At the PW91 level, InAl2As3 [#156] shows a calculated electronic band gap of 0.7 eV. As measured, Mg0.5Zn0.5O (alloy) has a band gap of 4.5 eV (film). At the PBE0@PBE level, MgZnO2 [R3m] (at 0.5 GPa) shows a calculated electronic band gap of 4.2 eV. At the optB88-vdW level, SrVSb2 [#139] (in the SrVBi2 lattice) shows a calculated electronic band gap of 0.0 eV. In experiments on unstrained Al2Cu (Al2Cu type, I4/mcm), the band gap is 0 eV (a metal, no gap). At the revTPSS level, Al2Cu [#164] (under biaxial strain of +4.5% in the (11-20) plane) shows a calculated electronic band gap of 0.0 eV. According to SCAN, Ca2Sn2Se3Te3 [#8] has a calculated electronic band gap of 0.0 eV. At the PBEsol level, HfZr2TiO8 [Cmm2] shows a calculated electronic band gap of 2.6 eV. When Ga0.6In0.4As (alloy, F-43m) is measured, the band gap is 0.9 eV (polycrystal, direct, n-type, extrapolated to 0 K, optical absorption). At the PBEsol level, In2Ga3As5 [#5] (ε_[100] = -3.6%, uniaxial) shows a calculated electronic band gap of 0.0 eV. At the GW (G0W0@PBE) level, NaAlH4 [I41/a] shows a calculated electronic band gap of 7.1 eV. At the PBE0@PBE level, GeSi2N4 [#6] shows a calculated electronic band gap of 5.8 eV. According to GW (G0W0@PBE), CsMgF3 [#221] (under biaxial strain of +0.8% in the (001) plane) has a calculated electronic band gap of 10.4 eV. According to HSE06@PBE, GeC4Si3 [#156] has a calculated electronic band gap of 2.0 eV. Experimentally, KTa0.5Nb0.5O3 (alloy) has a band gap of 3.6 eV. According to PBE, K2TaNbO6 [#25] has a calculated electronic band gap of 1.8 eV. According to PBE, Ta3NbC4 [P-6m2] has a calculated electronic band gap of 0.0 eV. In the lab, Ga2PAs (alloy, F-43m) shows a band gap of 2.0 eV (300 K). According to vdW-DF-cx, Ga2PAs [#46] has a calculated electronic band gap of 1.2 eV. According to PBEsol, Pt4SiGe3 [#6] (in the Ni4SiGe3 lattice) has a calculated electronic band gap of 0.0 eV. According to PBE0@PBE, Al4P3As [#8] (under biaxial strain of +2.4% in the (001) plane) has a calculated electronic band gap of 2.6 eV.